First-principles data

According to DFT-PBEsol, Nb (space group Fm-3m) (remark: doubtful: the cell is unstable against strain in DFT) has an elastic stiffness c11 of -28.50 GPa, an elastic stiffness c12 of 276.5 GPa and an elastic stiffness c44 of -64.13 GPa.

According to DFT-PBEsol, stannite Cu2HgGeS4 has a volume per atom of 19.5 A^3/atom. In the lab, it shows a volume of 19.84 Å³/atom (diffraction).

At the PBEsol0 level, CuScCl2Br2 (space group Cm, #8) shows a calculated electronic band gap of 2.83 eV.

At the DFT-PBEsol level, Zr4Co4Sb3As (space group P-43m, #215) shows a volume per atom of 17.6 A^3/atom.

At the MACE-MPA-0 (machine-learned potential) level, Ti2WCoSi4 (space group Pm) (remark: without LO-TO splitting) shows a maximum zone-center phonon frequency (no LO-TO splitting) of 413 cm-1.

At the SevenNet-0 (machine-learned potential) level, KBe2BO3F2 (space group R32, #155) (starting from the C2 structure) shows a ΔH_f of -2.87 eV atom⁻¹.

According to rev-vdW-DF2, In4C2Ge (space group R3m, #160) has an electronic DOS in a window of about ±0.2 eV centered on the Fermi energy of 0.315 states/eV per atom.

According to PET-OMat-S (machine-learned potential), Ruddlesden-Popper dibarium stannate (space group I4/mmm, #139) has a lowest q = 0 optical phonon frequency ν_opt (minus sign if imaginary) of 84.45 cm-1.

According to DFT (LDA), MgB2H8 (space group P42nm) (+1% biaxial strain in the (100) plane) has a calculated lowest direct band-gap energy E_dir of 5.302 eV.

At the DFT-PBE level, RuNb4VN6 (space group P3m1, #156) shows an electronic DOS in a window of about ±0.4 eV centered on the Fermi energy of 0.539 states/eV per atom.

At the DFT-PBEsol level, Na2CdSe2 (space group Ibam) shows a polycrystalline transverse sound velocity of 1.530 km/s and a Debye characteristic temperature from elastic data of 172.9 K.

At the HSE06@PBE level, ZrSi4C5 (space group I-4, #82) shows a calculated electronic band gap of 2.58 eV.

According to vdW-DF-cx, lead monosulfide (PbS) (space group Fm-3m, #225) (fixed PbSe cell) has a G_Hill of 27.19 GPa, an E_Hill of 65.68 GPa, an elastic stiffness c11 of 91.89 GPa, an elastic stiffness c12 of 10.23 GPa and an elastic stiffness c44 of 20.60 GPa. In the lab, unstrained PbS (Fm-3m) shows a C44 of 23 GPa (300 K). In the lab, unstrained PbS (cubic, Fm-3m) shows a shear modulus of 33 GPa (293 K, polycrystal average from single-crystal data) and a C12 of 29.8 GPa. In the lab, unstrained PbS (galena, Fm-3m) shows a Young's modulus of 83.3 GPa (isotropic mean value for mineral) and a C11 of 124 GPa (298 K).

According to PET-OMAD-S (machine-learned potential), argentic oxide (AgO) (space group P42/mmc, #131) (under biaxial strain of -0.8% in the (001) plane) has a volume per atom of 14.1 A^3/atom. Experimentally, unstrained AgO (C2/c) has a volume of 13.31 Å³/atom (diffraction).

At the DFT-PBE level, Sc4InN5 (space group I4/mmm, #139) shows a calculated electronic band gap of 0.24 eV.

At the DFT-PBEsol level, B6N3AsP2 (space group Cm, #8) (under biaxial strain of +1% in the (001) plane) shows an electronic DOS in a window of about ±0.4 eV centered on the Fermi energy of 0.039 states/eV per atom, an E(ε) − E(0) of 3.324 meV/atom and an average in-plane normal stress (+ tensile, − compressive) of 5.864 GPa.

According to PBE+D3(BJ), WMoP2I2 (space group P-6m2, #187) (pressure: 6 GPa) has a calculated electronic band gap of 0.00 eV.

According to TPSS, cadmium germanium diphosphide (CdGeP2) (space group R3m, #160) (pressure: 12 GPa) has an electronic DOS in a window of about ±0.2 eV centered on the Fermi energy of 0.263 states/eV per atom and a Fermi-surface average of v_F of 4.173 10⁵ m/s.

According to LAK, Zn5S3SeTe (space group Imm2, #44) has an effective mass of electrons of 0.18 mₑ.

According to PBE+D3(BJ), WZrS3Se (space group P3m1, #156) (remark: doubtful) has an electronic DOS in a window of about ±0.2 eV centered on the Fermi energy of 0.236 states/eV per atom.

According to PET-OMat-S (machine-learned potential), CdCaO2 (space group P-4m2) has a lowest q = 0 optical phonon frequency ν_opt (minus sign if imaginary) of 121.1 cm-1.

According to MACE-MPA-0 (machine-learned potential), Fe6Co5Ni (space group Pmmm, #47) (uniaxial strain ∥ [010]: +0.8%) has an E(ε) − E(0) of 0.351 meV/atom and a σ (uniaxial, tension positive) of 1.185 GPa.

According to DFT-PBEsol, V3CrO8 (space group Cmmm) (+1% biaxial strain in the (001) plane) has an electronic DOS in a window of about ±0.4 eV centered on the Fermi energy of 0.464 states/eV per atom, a spin polarization near the Fermi level of 60.69 %, a maximum site-projected spin moment of 2.000 Bohr magnetons, an E(ε) − E(0) of 2.402 meV/atom and an average in-plane normal stress (+ tensile, − compressive) of 3.972 GPa.

According to MACE-MPA-0 (machine-learned potential), Si3P4 (space group Fd-3m, #227) has a volume per atom of 17.3 A^3/atom.